## BeGaAlO4 (Pnma)
PBEsol results
ΔE_f: -2.62 eV atom⁻¹

## Te4S5 (C2)
HSE06 results
calculated minimum vertical gap between the valence and conduction bands: 1.40 eV

## Zr3Sb (Cmcm)
r²SCAN results
calculated density: 7.16 g/cm³
energy above the lowest-energy combination of other phases: 52 meV atom⁻¹
cohesion energy: 5.43 eV atom⁻¹
density of states at the Fermi level: 0.77 per eV per atom

## Ba2CuInO3Te (P4/nmm)
HSE06 results
calculated energy gap: 0.74 eV

## Ag8Mn7HfF48 (P-1)
r2SCAN+U results
average volume per atom: 13.0 Å^3/atom

## BaFeRh3As3 (Cmme)
r²SCAN results
calculated density: 7.93 g/cm³
energy above the lowest-energy combination of other phases: 83 meV atom⁻¹
cohesion energy: 4.60 eV atom⁻¹
density of states at the Fermi level: 0.37 per eV per atom

## LiSr4SbS3 (P63/mmc), (21-30) surface
r2SCAN+rVV10 results
γ_surf: 0.83 J m-2

## CuCoO2 (C2/m)
r2SCAN+U results
calculated density: 6.48 g/cm³
energy above the lowest-energy combination of other phases: 47 meV atom⁻¹

## ThSb3N (P21/m)
LDA results
average volume per atom: 24.8 Å^3/atom

## Sr3Hf4N7 (P21/m)
r²SCAN results
ΔE_f: -1.63 eV atom⁻¹

## Mg5Zn14ScO(OH)20F19 (P1), (10-1) face
r²SCAN results
γ_surf: 0.73 J m-2

## aluminium metaborate (AlB3O6) (P21/c)
r2SCAN+rVV10 results
net magnetic moment μ: 0.00 μ_B/atom

## SmPt4B (P6/mmm)
r²SCAN results
calculated density: 15.98 g/cm³
energy above the lowest-energy combination of other phases: 18 meV atom⁻¹
density of states at the Fermi level: 0.29 per eV per atom

## Sc7O6N2 (P-1)
r²SCAN results
net magnetic moment μ: 0.00 μ_B/atom

## Sc17Zr18Re (C2)
PBEsol results
average volume per atom: 22.4 Å^3/atom

## GeTeSe (I212121)
r2SCAN+rVV10, harmonic results
lowest Γ-point optical phonon frequency (r2SCAN, negative if imaginary): 33 1/cm
r2SCAN wavenumber of the highest optical mode at Γ excluding the non-analytical term: 279 1/cm
lowest r2SCAN phonon frequency at zone-boundary points q = G/2 (negative if imaginary): 23 1/cm
r2SCAN imaginary soft-mode frequency (most negative value, 0 if none): 0 1/cm
highest lattice vibrational frequency from the r2SCAN meta-GGA: 298 1/cm
r²SCAN mean phonon frequency: 139 1/cm

## HfRhAs (P63mc), (0001) face
r²SCAN results
γ_surf: 1.70 J m-2

## MnPd15Se31I (P1)
r2SCAN+rVV10 results
remark: the magnetic order is undecided
net magnetic moment μ: 0.09 μ_B/atom

## Li2GdScNb20O32 (P1)
HSE06 results
remark: the magnetic order is undecided
net magnetic moment μ: 0.12 μ_B/atom

## In7As5Te3 (P3m1)
r2SCAN+rVV10 results
ΔE_f: -0.36 eV atom⁻¹

## strontium yttrate (SrY2O4) (Pnma)
r²SCAN results
shear modulus μ: 68 GPa
Young modulus: 173 GPa
experimental value: shear modulus 64 GPa (polycrystal, 99% dense, ultrasonic pulse-echo), Young's modulus 162 GPa (orthorhombic)

## Al3SbTe3 (C2221), carriers: holes
HSE06 results
m_h* in the lightest direction (HSE06): 0.44 m0
HSE06 hole effective mass along the heaviest direction: 0.68 m0
assured hole DOS mass m_dh calculated with the HSE06 hybrid functional: 0.44 m0
p-type Fermi surface complexity factor calculated with the HSE06 hybrid functional: 0.8
assured hole complexity factor calculated with the HSE06 hybrid functional: 0.8
min[E_VB1(k) − E_VB2(k)] for the top two valence bands near the VBM (HSE06): 0.08 eV

## Mg11CdZn12O24 (Pm)
r2SCAN+rVV10 results
m*_DOS,e: 0.29 m0
hole DOS mass: 5.00 m0
smallest splitting between the lowest and next conduction bands near the conduction band minimum: 2.20 eV
effective electron mass m_n* in the direction of lowest mass: 0.29 m0
smallest principal effective mass of holes: 1.72 m0
hole effective mass in the heaviest direction: 9.31 m0

## Be2GaPN4 (Pmn21)
HSE06 results
calculated energy gap: 6.22 eV

## YCuMg3S5 (C2/m)
HSE06 results
calculated minimum vertical gap between the valence and conduction bands: 2.79 eV

## GaAl2Sb3 (I-4m2)
r²SCAN results
shear modulus μ: 33 GPa
Young modulus: 83 GPa

## Ir4B3 (Immm)
r²SCAN results
average volume per atom: 11.7 Å^3/atom

## orthorhombic GeS (Pnma)
optB86b-vdW results
net magnetic moment μ: 0.00 μ_B/atom

## Cu7NiO4 (R-3m)
r²SCAN results
bulk modulus B_0: 106 GPa

## LuCuO3 (Pnma)
r2SCAN+U+rVV10 results
calculated density: 8.88 g/cm³
energy above the lowest-energy combination of other phases: 70 meV atom⁻¹

## BaCu5Al (P-3)
r²SCAN results
ΔE_f: -0.09 eV atom⁻¹

## Cs4Ge9 (I4mm)
HSE06 results
ΔE_f: -0.16 eV atom⁻¹